alpha-germanium(II) telluride (R3m) was studied in HSEsol, where its shear modulus (isotropic average) equals 32.8 GPa, its isotropic modulus of elasticity E equals 78.1 GPa, its Poisson's ratio of a randomly oriented polycrystal equals 0.189, its elastic constant C<sub>11</sub> equals 107 GPa, its elastic constant C<sub>12</sub> equals 20.1 GPa and its elastic constant C<sub>13</sub> equals 24.0 GPa. Experiment gives it a shear modulus of 20 GPa (resonant ultrasound spectroscopy at room temperature), a Young's modulus of 58.5 GPa (rhombohedral, ceramic, 300 K, derived from ultrasonic sound velocities) and a Poisson's ratio of 0.27 (resonant ultrasound spectroscopy at room temperature).

Within AM05, bcc elemental rubidium is found to have a shear modulus (isotropic average) of 0.927 GPa, an isotropic modulus of elasticity E of 2.49 GPa, a Poisson's ratio of a randomly oriented polycrystal of 0.345, an elastic constant C<sub>11</sub> of 3.0 GPa, an elastic constant C<sub>12</sub> of 2.5 GPa and an elastic constant C<sub>13</sub> of 2.5 GPa. In the lab, it shows a shear modulus of 0.91 GPa (bcc), a Young's modulus of 2.35 GPa (bcc, 298 K), a Poisson's ratio of 0.292 (bcc), a C11 of 2.96 GPa (bcc) and a C12 of 2.5 GPa (cubic, single crystal, 170 K).